Compound  Symmetry  Functional  Remark  Result  measured
ScAg2LuO4  P-3m1  r2SCAN  -  electron DOS effective mass 0.66 mₑ; N_c at 300 K 1.3e+19 per cm³; CB1–CB2 separation 1.24 eV; effective mass of a hole (m*_h) 2.0 mₑ; m_h* (DOS) 7.3 mₑ; effective density of states in the valence band at 300 K 5e+20 per cm³  -
PbRb2Te3O12  R-3m  r2SCAN  -  electron DOS effective mass 0.35 mₑ; N_c at 300 K 5.2e+18 per cm³; CB1–CB2 separation 3.49 eV; effective mass of a hole (m*_h) 5.3 mₑ; m_h* (DOS) 14 mₑ; effective density of states in the valence band at 300 K 1.4e+21 per cm³  -
BiSn3Rh4Sr2  P-4m2  r2SCAN  -  real relative permittivity (n² − k²) at 633 nm -5.6; ε_2 at 633 nm 11  -
FeNa3O4  P2/c  HSE06  -  calculated smallest direct gap 2.52 eV  -
V2CoSrNa2O8  P21/c  r2SCAN+U  -  mean Bader charge on sodium atoms 0.89 e; mean Bader charge on strontium atoms 1.67 e; mean Bader charge on cobalt atoms 1.48 e; mean Bader charge on vanadium atoms 2.25 e; mean Bader charge on oxygen atoms -1.18 e  -
Al4IrNi2Co  R-3m  r2SCAN  -  magnitude of e²qQ/h at the Ni site 1.22 MHz; highest ν_NQR(Ni) 0.612 MHz  -
Mg3Ag4Ga4  C2/m  r2SCAN  metallic, and in good metals electrons carry most of the heat  ratio of bulk modulus to shear modulus 2.94; longitudinal sound velocity v_L 4.04 km/s; S-wave velocity V_S 1.95 km/s; mean sound speed 2.20 km/s; Debye temp. 251 K; glass limit of κ_lat 0.65 W m⁻¹ K⁻¹  -
Rh6YbP4  P-6  r2SCAN  -  mean atomic volume 14 Å^3/atom  -
Fr2SnPoS2  C2/m  r2SCAN+rVV10  -  electric field gradient V_zz at Sn -14.7 ×10²¹ V/m²; asymmetry parameter η of the Sn EFG tensor 0.83; electric field gradient V_zz at Po 160 ×10²¹ V/m²; asymmetry parameter η of the Po EFG tensor 0.04  -
Al2Co3Mg  P4/mmm  r2SCAN  -  formation energy from the elements -0.2 eV atom⁻¹  -
HgMgSe2  Pmn21  r2SCAN+rVV10  -  electron DOS effective mass 0.13 mₑ; N_c at 300 K 1.1e+18 per cm³; CB1–CB2 separation 2.00 eV; effective mass of a hole (m*_h) 0.55 mₑ; m_h* (DOS) 1.3 mₑ; effective density of states in the valence band at 300 K 3.6e+19 per cm³  -
Al4Cu2Zr  P21/m  r2SCAN  -  average interband ε₂ between 800 and 2500 nm 37  -
GaCdSbO5  C2/c  r2SCAN  -  energy spacing of the two uppermost valence bands 0.04 eV  -
RbCsGeOSe2  P-1  r2SCAN+rVV10  -  calculated smallest direct gap 2.83 eV  -
PtCrTiO6  P42nm  r2SCAN  -  mean atomic volume 10 Å^3/atom  -
Sb4Se3S3  P21/m  GW (G0W0@r2SCAN)  -  calculated E_g 1.6 eV  Sb4Se3S3 (alloy, Pnma): band gap = 1.33 eV (nanostructure, optical absorption)